With r²SCAN+D4, we obtain for Y2Fe14B (space group #136) a sound velocity, longitudinal of 6.06 km/s, a transverse sound velocity vt of 3.39 km/s and a Debye temperature TD of 473 K. As measured, Y2Fe14B (P42/mnm) has a Debye temperature of 429 K (298 K). With PBE+D3, we obtain for europium (space group #229) a sound velocity, longitudinal of 2.09 km/s, a transverse sound velocity vt of 1.21 km/s and a Debye temperature TD of 109 K. Measurements on Eu (phase not stated) find a Debye temperature of 118 K (low-temperature limit (0 K)). With DFT-LDA, we obtain for hcp elemental thallium a sound velocity, longitudinal of 2.06 km/s, a transverse sound velocity vt of 0.742 km/s and a Debye temperature TD of 80.5 K. Experimentally, it has a longitudinal speed of sound of 1630 m/s (hcp), a transverse speed of sound of 480 m/s and a Debye temperature of 78 K (low-temperature value). Calculations on rock-salt rubidium iodide (space group #225) with rVV10 yield a sound velocity, longitudinal of 2.40 km/s, a transverse sound velocity vt of 1.26 km/s and a Debye temperature TD of 103 K. In the lab, it shows a longitudinal speed of sound of 2.231 km/s (NaCl structure, polycrystal, derived from elastic constants and density, VRH average), a transverse speed of sound of 1.16 km/s (B1, polycrystal) and a Debye temperature of 115 K (NaCl type). With vdW-DF3-opt2, we obtain for BaMn2P2 (space group #139) a sound velocity, longitudinal of 5.31 km/s, a transverse sound velocity vt of 2.98 km/s and a Debye temperature TD of 372 K. In the lab, BaMn2P2 (I4/mmm) shows a Debye temperature of 348 K (ThCr2Si2-type tetragonal, single crystal, calorimetric, low-temperature heat capacity). With vdW-DF-cx, we obtain for zinc-blende InP (space group F-43m) a sound velocity, longitudinal of 4.74 km/s, a transverse sound velocity vt of 2.55 km/s and a Debye temperature TD of 285 K. When InP (F-43m) is measured, the longitudinal speed of sound is 5.13 km/s, the transverse speed of sound is 3.1 km/s and the Debye temperature is 321 K (zincblende, 0 K). With OFR2, we obtain for half-Heusler ZrCoSb (space group #216) a sound velocity, longitudinal of 5.64 km/s, a transverse sound velocity vt of 3.21 km/s and a Debye temperature TD of 401 K. In experiments on it, the longitudinal speed of sound is 5.545 km/s (polycrystal, 96% dense, ultrasonic pulse-echo), the transverse speed of sound is 3.144 km/s (half-Heusler, ceramic) and the Debye temperature is 399 K (from elastic constants, from measured speeds of sound). With LAK, we obtain for γ′-trinickel aluminide a sound velocity, longitudinal of 6.33 km/s, a transverse sound velocity vt of 3.51 km/s and a Debye temperature TD of 505 K. In experiments on it, the Debye temperature is 438 K (single crystal, from elastic constants, from elastic moduli, Leibfried method).